cadmium(II) oxide, (101)-cut slab, around 10 angstroms thick, outermost cadmium swapped out for mercury / WC / ionization potential: 5.9 eV
Cs2SnCl6 (P-3m1) / vdW-DF2 / mean electron effective mass: 0.70 electron masses
(010)-oriented In3 S6 Sb1 surface (P21/m), film thickness 5.8 Å / DFT-HSE06 / theoretical band gap: 1.6 eV
(100)-oriented Ag1 In5 Sb1 surface (I4mm), film thickness 4.9 Å / DFT-r2SCAN (remark: doubtful) / density of states within about 0.2 eV of the Fermi level: 0.401 states/eV per atom
Ge2 In1 Pd7 (Fmmm), Sb at the Ge position, site fraction 1/6 / r²SCAN+SOC / density of states within about 0.4 eV of the Fermi level: 0.322 states/eV per atom
Br1 Co1 Se1 (Pmmn), two-dimensional structure, number of layers: 2 / rVV10 (remark: doubtful) / spin polarisation near the Fermi level: 3.28 %
V5Cr (P63/mmc) / HSE12s / density of states within about 0.4 eV of the Fermi level: 0.415 states/eV per atom
(110)-oriented Cu2 Mg1 S2 Se2 Si1 surface (Fmm2), film thickness 5.5 Å / DFT-PBEsol / surface energy: 0.6 J/m²
Ir1 Mn1 Sn1 Ti1 (F-43m), neutral antisite Ir on the Mn sublattice, 32-atom simulation cell / LAK (remark: doubtful) / net spin moment of the cell: 21.91 μB
(11-20)-oriented Al1 C2 Nb4 P1 surface (P-6m2), film thickness 7.9 Å / DFT-HSE06 / theoretical band gap: 0.0 eV
Au1 Ge1 La2 (P4/mmm) / MACE-MPA-0 (machine-learned potential) / volume: 27 Å³ per atom
In1 N8 Sc5 Y2 (P4/mmm), neutral N-site vacancy (next to 1 In, 4 Sc and 1 Y), pure-element reservoirs, 32-atom supercell / SG4 / formation energy: 2.6 eV
Al3 Co2 Pt1, (110)-cut slab, around 8 Å in thickness, indices relative to the ordered structure's axes, outermost Al exchanged for Ga / DFT-PBEsol / net magnetic moment: 0.2 μB per atom
Cu4 Ni1 Pt5 (P4/mmm) / MACE-MPA-0 (machine-learned potential) / bulk modulus: 179 GPa
Au3 In2 Ni1 Pd3 (Cm) / DFT-PBEsol / density of states within about 0.4 eV of the Fermi level: 0.484 states/eV per atom / shear modulus (Hill average): 34.39 GPa / Young's modulus (Hill average): 96.49 GPa / highest zone-centre vibration of the computed cell: 187.1 cm⁻¹ / energy of mixing from Pd4Au3In2 and Ni4Au3In2 in the C2/m structure: 12.48 meV/atom / Poisson's ratio (Hill average): 0.403
(10-11)-oriented 4H hexagonal elemental silver surface, film thickness 6.6 Å / DFT-HSE06 / density of states within about 0.2 eV of the Fermi level: 0.272 states/eV per atom
(100)-oriented iron monoboride surface (Cmcm), film thickness 7.1 Å / DFT-r2SCAN (remark: doubtful) / work function: 4.6 eV [experiment: FeB (Pnma): work function 3.6 eV]
YTi2Rh3 (P4/mmm) / MS-PBEl (remark: doubtful: it includes the strain energy of another functional's geometry) / formation energy: -0.8 eV per atom
Ga2AlP2Sb (Fmmm) / DFT-HSE06 / theoretical band gap: 0.0 eV
Nb2Ga3Al3 (P-4m2), neutral Ga-on-Nb antisite, 32-atom cell, from the pure elements / DFT-HSE06 (remark: doubtful: it includes the strain energy of another functional's geometry) / formation energy: 3.7 eV
theta-Al2Cu, Mg at the Cu position, 12.5% Mg doping / DFT-r2SCAN / lattice constant a: 6.063 Å / lattice constant c: 4.870 Å / mean distance from the doped site to its 10 nearest neighbours: 2.657 Å / change in volume per atom: 3.645 %
Nb1 Sn1 Ti2 (Fm-3m), neutral Ti-site vacancy, pure-element reservoirs, 32-atom supercell / r²SCAN-L (remark: doubtful: it includes the strain energy of another functional's geometry) / formation energy: 1.8 eV
TiNbGe (P-62m), neutral Ge vacancy (9-fold site), 27-atom cell, from the pure elements / DFT-r2SCAN / formation energy: 3.2 eV
scandium sesquitelluride (R-3) / SCAN+rVV10 / volume: 30 Å³ per atom [experiment: Sc2Te3 (Fddd): volume 29.41 Å³/atom (298 K, diffraction)]
Al2 O5 Sn1 (Cmcm), Ga at the Sn position, site fraction 1/6 / r²SCAN+rVV10 / net spin moment of the cell: 1 μB / largest spin moment on one atom: 0.229 μB
(110)-oriented Ge3 Mg1 Sr1 surface (Cmcm), film thickness 8.5 Å / DFT-r2SCAN / surface energy: 0.8 J/m²
α2-trititanium aluminide, Ag at the Al position, site fraction 1/6 / DFT-HSE06 / theoretical gap between filled and empty levels: 0.000 eV
L12 Fe3Ge, Re at the Fe position, 8.33% Re doping / DFT-PBEsol / lattice constant a: 3.620 Å / mean distance from the doped site to its 12 nearest neighbours: 2.591 Å / change in volume per atom: 3.128 %
C1 Ge2 Si3 (Cmc21) / DFT (LDA) / formation energy: 0.1 eV per atom
Al3 Ce1 Ni1 Si1 (Cm) / DFT-PBEsol / volume: 17 Å³ per atom
Ti2Ru4PtAl3 (R3m) / HSE12 / theoretical band gap: 0.0 eV
Al2 As2 In1 Sb1 (P3m1) / DFT-HSE06 / theoretical gap between filled and empty levels: 0.100 eV